Simulation summary

PBEsol predicts that V2Al3 [C2/m] has an elastic Debye temperature of 623.2 K.
PET-OMat-S (machine-learned potential) predicts that Fe2Co4NiPtB4 [Amm2, orthorhombic] has an elastic Debye temperature of 473.0 K.
PBEsol gives CuZn2BS4 [I-4, tetragonal] an elastic Debye temperature of 431.8 K.
PBEsol gives Y2Co2RhSi [C2/m] an elastic Debye temperature of 361.0 K.
PBEsol predicts that BaPdGa [P-6m2, hexagonal] has an elastic Debye temperature of 128.6 K.
PBEsol predicts that SnZrSi2O7 [C2, monoclinic] has an elastic Debye temperature of 515.7 K.
PBEsol predicts that Pb6S2SeTe3 [C2/m, monoclinic] has an elastic Debye temperature of 199.3 K.
PBEsol predicts that Rb2ZnO2 [Ibam, orthorhombic] has an elastic Debye temperature of 191.8 K.
PBEsol gives Hf2As [I4/mmm, tetragonal] an elastic Debye temperature of 278.8 K.
PBEsol gives HgCu2SiS2Se2 [Fmm2, orthorhombic] an elastic Debye temperature of 260.7 K.
r2SCAN predicts that ZrS2 (zirconium disulfide) [P21/m, monoclinic] has an elastic Debye temperature of 375.8 K.
PBEsol gives W2CuPd3 [Pmm2] an elastic Debye temperature of 371.6 K.
PET-OMAD-S (machine-learned potential) gives post-perovskite calcium ruthenium trioxide an elastic Debye temperature of 556.6 K. As measured, it has a Debye temperature of 607 K (polycrystal, calorimetric, low-temperature heat capacity).
PBEsol predicts that Ta3ZrC4 [Pmmm, orthorhombic] has an elastic Debye temperature of 617.9 K.
PBEsol gives monoclinic calcium carbide-II an elastic Debye temperature of 376.1 K.
PBEsol predicts that WRu2VC4 [Pmm2] has an elastic Debye temperature of 719.2 K.
PBEsol predicts that ScIrGa [P-6m2, hexagonal] has an elastic Debye temperature of 277.4 K.
PET-OMat-S (machine-learned potential) gives Sr4SeS3 [Cmmm] an elastic Debye temperature of 304.5 K.
PBEsol predicts that PbHg2S3 [Cc, monoclinic] has an elastic Debye temperature of 115.7 K.
PBEsol predicts that Pt3Pd3Ag3AlIn2 [Cmm2, orthorhombic] has an elastic Debye temperature of 263.5 K.
PBEsol gives FrK2I2Br [Cm] an elastic Debye temperature of 113.1 K.
PBEsol predicts that CdNbAu2 [P4/mmm, tetragonal] has an elastic Debye temperature of 226.7 K.
SevenNet-0 (machine-learned potential) predicts that MgHg2Be3S6 [Cm, monoclinic] has an elastic Debye temperature of 302.7 K.
PBEsol predicts that Sc2InAl3N6 [P-3m1, trigonal] has an elastic Debye temperature of 833.2 K.